At the hybrid DFT (HSE06) level, the (100) HgPb2F6 surface [Immm] (film thickness 8.2 Å) shows an E_vac − E_VBM of 7.3 eV.
According to DFT (LDA), the (11-20) ilmenite-type zinc metasilicate surface (film thickness 4.8 Å) has an E_vac − E_VBM of 7.2 eV.
At the sX-LDA level, a (100) film of InAl2P2As (about 8 Å thick (on the ordered crystal's own axes), with N for the outermost As) shows an E_vac − E_VBM of 5.6 eV.
According to HLE16, the (100) Zn4CdMgO6 surface [C2/m] (film thickness 13.0 Å) has an E_vac − E_VBM of 6.7 eV.
According to HISS, the (010) ZrAg2Sr2S5 surface [C2/m] (film thickness 5.8 Å) has an E_vac − E_VBM of 5.5 eV.
Measurements on SrTiO3 (cubic perovskite, Pm-3m) find an ionisation energy of 7.5 eV ((001) face, photoelectron spectroscopy). According to WC, the (010) strontium titanate surface [P21/m] (film thickness 5.8 Å) has an E_vac − E_VBM of 4.7 eV.
According to DFT (r2SCAN), a nanosheet of ZrSHBr (remark: doubtful) has an E_vac − E_VBM of 7.0 eV.
According to HSE12, the (11-20) ZnK4Sb2 surface [R-3m] (film thickness 14.8 Å) has an E_vac − E_VBM of 3.4 eV.
At the DFT (PBEsol) level, the (010) ordered Sc0.6Ga0.4N surface [Immm] (film thickness 8.9 Å) shows an E_vac − E_VBM of 4.2 eV.
According to hybrid DFT (HSE06), the (0001) surface of Bi2S3 [R-3c] (12.4 Å film) has an E_vac − E_VBM of 5.2 eV.
According to r²SCAN+D3(BJ), a nanosheet of V2BaF12 [P1] (1-layer slab) has an E_vac − E_VBM of 10.4 eV.
At the optB86b-vdW level, the (001) ordered Si0.5Ge0.5 surface [P4122] (12.5 Å thick hydrogen-passivated film) shows an E_vac − E_VBM of 4.9 eV.